Computed values

[HSEsol] orthorhombic Ga₂Na₂GeS₆ (Fdd2, no. 43): formation energy per atom = -0.93 eV atom⁻¹
[vdW-DF-cx] cubic IrHo (Pm-3m, no. 221) (remark: 4f moments left out): total magnetic moment per atom = 0.00 μB per atom
[BLYP] cubic YbAs (Fm-3m, no. 225): orientation-averaged shear modulus G = 26.6 GPa, polycrystalline Young's modulus E = 68.1 GPa, isotropic Poisson's ratio = 0.279, second-order elastic constant C11 = 118 GPa, second-order elastic constant C12 = 18.2 GPa, second-order elastic constant C13 = 18.2 GPa [measured: C11 250.5 GPa (NaCl structure, single crystal, Brillouin scattering), C12 147.8 GPa (NaCl structure, single crystal, Brillouin scattering)]
[DFT-LDA] pyrochlore Os₂KO₆: spin moment at the Os site = 0.00 Bohr magnetons
[revPBE] rocksalt KCl (Fm-3m, no. 225) (remark: without LO-TO splitting): highest optical phonon frequency at Γ = 106 cm-1 [measured: highest zone-centre phonon 145.4 cm⁻¹]
[PBE0] rhombohedral Sn₂LiAs₂ (R-3m, no. 166): a-axis lattice constant = 3.968 angstrom, c-axis length = 26.147 angstrom
[AM05] aragonite-type SrCO₃: incompressibility = 58 GPa [measured: bulk modulus 64 GPa (Brillouin scattering)]
[rVV10] Ba3Er2P4S16 (Pbcn) (remark: 4f levels left out): calculated lowest direct bandgap = 2.20 eV
[SCAN] YGa (Cmcm): cell volume per atom = 23.7 Å3/atom [measured: volume 23.79 Å³/atom (diffraction)]
[DFT (r2SCAN)] rhombohedral CrSc₃O₆ (R-3, no. 148): cell volume per atom = 11.3 Å3/atom
[r2SCAN+D4] Sr(OH)2 (Pnma): a-axis lattice constant = 9.791 angstrom, lattice constant b = 3.901 angstrom, c-axis length = 6.022 angstrom
[PBE+D3] orthorhombic HgCs₂Cl₄ (Pnma, no. 62): formation energy per atom = -1.57 eV atom⁻¹
[HSEsol] alpha-FeP₄ (P2₁/c, no. 14): a-axis lattice constant = 4.572 angstrom, lattice constant b = 13.479 angstrom, c-axis length = 6.919 angstrom, β = 101.53 degrees
[r2SCAN+rVV10] wolframite-type WNiO₄ (remark: with HSE06's ε∞): ω_max(Γ) with LO-TO splitting = 901 cm-1
[r2SCAN0] ZrSi2 (Cmcm): cell volume per atom = 16.5 Å3/atom [measured: volume 16.79 Å³/atom (diffraction)]
[PBE+U] yttrium iron garnet (Fe₅Y₃O₁₂): formation energy per atom = -2.53 eV atom⁻¹ [measured: formation enthalpy -4980 kJ/mol (cubic garnet, powder, 298 K, oxide melt drop solution calorimetry)]